compound, space group, case, measured, method, remark, result
CdZnHgSe3, Cc, [010] axis strained uniaxially by -1%, -, PBEsol, -, volume 26.1 Å³/atom
gamma-P3N5, -, -, volume 9.25 Å³/atom (diffraction), SCAN+rVV10, -, volume 9.2 Å³/atom
LaO2, Amm2, -, -, optB88-vdW, -, volume 15.7 Å³/atom
Cu5Ge, P2/m, -, -, r²SCAN+SOC, -, density of states within about 0.4 eV of the Fermi level 0.298 states/eV per atom
kotulskite (PdTe), P63/mmc, -, -, AM05, -, lowest optical phonon at the zone centre (negative if imaginary) 75.72 cm⁻¹
Ga4PAs2Sb, R3m, in the unit cell of In4PAs2Sb, -, PBEsol, -, mean distance to the nearest neighbour 2.611 Å; mean distance from the Ga site to its 4 nearest neighbours 2.664 Å
NbAlO4, P2/c, -, -, r²SCAN, -, formation energy -3.08 eV/atom
n = 2 Ruddlesden–Popper Ti2Sr3O7, -, "biaxial ε_∥ = -1.6%, (001) plane", unstrained Ti2Sr3O7 (I4/mmm): volume 12.92 Å³/atom (diffraction), rigid-ion Morse (force field), -, volume 12.9 Å³/atom
Sr4Se2BrCl3, Cm, -, -, GW (G0W0@r²SCAN), -, calculated band gap 5.49 eV
Co4NbTa3Ge4, P-43m, [110] axis strained uniaxially by +0.5%, -, r²SCAN, -, "energy relative to the unstrained cell 0.340 meV/atom; uniaxial stress, positive in tension 1.436 GPa"
B2 CuTi, Pm-3m, in the unit cell of TiRu, -, PBEsol, without LO-TO splitting, highest zone-center phonon frequency 203 cm-1
Al4CdAs4S, R3m, -, -, AM05, -, mean electron effective mass 0.13 m_e